{"formula": "demicheleite-(Cl) (BiSCl)", "case": "-4.5% axial strain along [010] at fixed cross-section", "xc": "PBEsol+D3(BJ)", "calculated E_gap [eV]": 1.80, "measured": "unstrained BiSCl (Pnma): band gap 1.9 eV (powder)"}
{"formula": "β-InSe", "xc": "hybrid DFT (HSE06)", "calculated E_gap [eV]": 0.97, "measured": "band gap 1.28 eV"}
{"formula": "ScHf3", "sg": "P63/mmc", "xc": "DFT (r2SCAN)", "calculated E_gap [eV]": 0.00}
{"formula": "rhombohedral perovskite LaAlO3", "case": "+2.25% [11-20] uniaxial strain", "xc": "GW (G₀W₀@PBE)", "calculated E_gap [eV]": 5.26, "measured": "unstrained LaAlO3 (perovskite, R-3c): band gap 5.6 eV"}
{"formula": "ZnSe", "sg": "P4/nmm", "xc": "HSE03", "calculated E_gap [eV]": 2.52, "measured": "ZnSe (F-43m): band gap 2.7 eV (bulk)"}
{"formula": "Ag6BiSbSe6", "sg": "R3", "case": "shear strain of +4.5% between the [11-20] and [1-100] directions", "xc": "HSE06@PBE", "calculated E_gap [eV]": 1.44}
{"formula": "S", "sg": "Pm-3m", "case": "+1.5% axial strain along [111] at fixed cross-section", "xc": "vdW-DF-C09", "calculated E_gap [eV]": 0.00, "measured": "unstrained S (native sulfur, Fddd): band gap 2.6 eV (approximate)"}
{"formula": "Y2Sc2InN5", "sg": "I4/mmm", "case": "(001)-plane biaxial strain: -2.4%, cell clamped out of plane", "xc": "DFT (PBEsol)", "remark": "doubtful: the gap is so narrow that the bands may be crossed or inverted", "calculated E_gap [eV]": 0.06}
{"formula": "SnHfO4", "sg": "I41/a", "xc": "GW (G₀W₀@PBE)", "calculated E_gap [eV]": 4.60}
{"formula": "Al3B5N8", "sg": "Pmm2", "case": "external pressure of 4.5 GPa", "xc": "PBE0@PBE", "calculated E_gap [eV]": 4.98}
{"formula": "ordered Si0.5Ge0.5", "sg": "Imm2", "case": "(001)-plane biaxial strain: +2%, cell clamped out of plane", "xc": "B3PW91", "calculated E_gap [eV]": 1.04, "measured": "Si0.5Ge0.5 (alloy, amorphous): optical gap 1.45 eV (film, hydrogenated a-Si,Ge:H, about 50 at.% Ge, glow discharge, Tauc plot)"}
{"formula": "ordered Ga0.875Al0.125P", "sg": "P3m1", "case": "(0001) biaxial strain, ε = -3%", "xc": "HSE06@PBE", "calculated E_gap [eV]": 1.87}